Computed values

Ca1 Mg1 Si1 (Pnma) / r2SCAN+rVV10 / longitudinal speed of sound: 7.11 km/s / transverse speed of sound: 4.46 km/s / Debye temperature: 515 K
diamond cubic Si / r2SCAN meta-GGA (remark: of the electrons alone, at long wavelengths) / refractive index: 3.42 / birefringence: 0.000 [experimental value: refractive index 3.4 (infrared)]
In2 O16 Rb2 Te6 (P-1) / r2SCAN meta-GGA / formation energy: -1.39 eV/atom
Cr1 P4 (C2/c) / r2SCAN0 / formation energy: -0.26 eV/atom
Cr1 Na1 O6 Si2 (C2/c) / BEEF-vdW / elastic constant C33: 272 GPa / elastic constant C44: 66.5 GPa / elastic constant C66: 90.7 GPa
Co3Al2Si3O12 garnet / optB86b-vdW / lattice constant a: 11.478 Å [experimental value: a = 11.459 Å (diffraction)]
NdPO4 (P21/c) / revTPSS / formation energy: -3.02 eV/atom [experimental value: formation enthalpy -1965 kJ/mol (monazite, powder, 298.15 K, high temperature drop solution calorimetry)]
rock-salt LiCl (Fm-3m) / revPBE+D3 / lattice constant a: 5.007 Å [experimental value: a = 5.13 Å (rock-salt (B1), 298 K)]
skutterudite CoAs3 (Im-3) / r2SCAN meta-GGA / volume: 17.2 Å³/atom [experimental value: volume 17.26 Å³/atom (diffraction)]
melilite-type Sr2MgSi2O7 / BLYP / computed band gap: 4.53 eV [experimental value: optical gap 7.29 eV (powder, 10 K, host exciton peak in synchrotron VUV excitation spectrum)]
zincblende ZnSe, at the r2SCAN geometry / RPA / cohesive energy: 2.65 eV per atom [experimental value: cohesive energy 2.58 eV per atom (printed per chemical bond, four bonds per atom pair)]
Br3 Ga1 (P2_1/c) / MS2 / formation energy: -0.82 eV/atom [experimental value: Br3 Ga1 (phase not stated): formation enthalpy -1.002 eV/atom (298 K)]
rhombohedral CsGeBr3 (R3m), on the r2SCAN+rVV10 structure / DD-RSH-CAM with spin-orbit coupling / computed least direct gap: 1.98 eV
zincblende GaSb / vdW-DF-cx / longitudinal speed of sound: 4.04 km/s / transverse speed of sound: 2.33 km/s / Debye temperature: 249 K [experimental value: longitudinal speed of sound 4.3 km/s, transverse speed of sound 2.52 km/s, Debye temperature 266 K (zincblende, 300 K)]
BaPd(IO3)4 (P1), on the r2SCAN structure / G0W0 from r2SCAN, plus r2SCAN's shift by spin-orbit coupling / computed band gap: 4.08 eV [experimental value: band gap 1.97 eV (UV-vis diffuse reflectance)]
thortveitite-type Mn2P2O7 / PBE+D3 (remark: D3 may have made this false) / static dielectric constant: 11.7 [experimental value: static permittivity 7.34 (ceramic, microwave frequency)]
Nd10 O1 Se14 (I4_1/acd) / r2SCAN+D3 / formation energy: -2.33 eV/atom
BaV2O6·H2O (P212121) / HSEsol / bulk modulus: 35 GPa
Magnéli phase V5O9 (P-1) / rVV10 / formation energy: -2.55 eV/atom [experimental value: formation enthalpy -3380.4 kJ/mol, or -2.5025 eV/atom (298 K)]
wurtzite-derived ZnSiN2, at the r2SCAN geometry / r2SCANh / computed least direct gap: 4.98 eV
perovskite KCuF3 (I4/mcm) / r2SCAN+rVV10 / volume: 13.0 Å³/atom [experimental value: volume 13.48 Å³/atom (diffraction)]
orthorhombic CaSiN2 / r2SCANh / computed band gap: 4.75 eV [experimental value: optical gap 4.16 eV (orthorhombic, approximate value, diffuse reflection spectrum)]
Laves phase CsBi2 / LAK / lattice constant a: 10.022 Å [experimental value: a = 9.746 Å (C15)]
Ba1 Na1 O9 P3 (P2_12_12_1) / PBE0 / computed least direct gap: 8.15 eV